Simulation summary

We ran r²SCAN on a (001) film of Rh3Ni4 (about 12 Å thick ({100} on the underlying cubic axes), with Ir for the outermost Rh) and found that its computed band gap is 0.00 eV.
We ran r²SCAN on gallium at the antimony position (Ga_{Sb}) in cubic Ti3Sb (12.5% Ga) and found that its density of states within about 0.4 eV of the Fermi level is 1.388 states/eV per atom.
We ran MEAM (force field) on MnFe4Ni (space group No. 38) and found that its lowest optical phonon at the zone centre (negative if imaginary) is 91.61 cm⁻¹.
When a sheet of TaSe2 (space group No. 187) (2 layers) is calculated with r²SCAN+D3(BJ), the work function is 5.58 eV. In experiments on TaSe2 (P63/mmc), the work function is 5.5 eV (film, 4 layers, in-situ ultraviolet photoemission).
When a neutral sulfur monovacancy (V_{S}) (site 3 of 6) in Zn7S6Se (space group No. 160) (42-atom cell, from the pure elements) is calculated with r²SCAN, the formation energy is 4.14 eV.
When Cu3AgCd2Ge2Se4Te4 (space group No. 1) is calculated with PET-MAD-S 1.6+D3(BJ) (machine-learned potential), the bulk modulus is 53 GPa.
When K substituting for Sr (11-fold site) in Sr6PtBi2 (space group P-62m) (1 in 18) is calculated with PBEsol, the density of states within about 0.4 eV of the Fermi level is 0.616 states/eV per atom.
We ran HSE06 on the (11-20) surface plane of ZnAl4As4Se (space group No. 160) (4.0 Å film) and found that its computed smallest direct gap is 2.733 eV.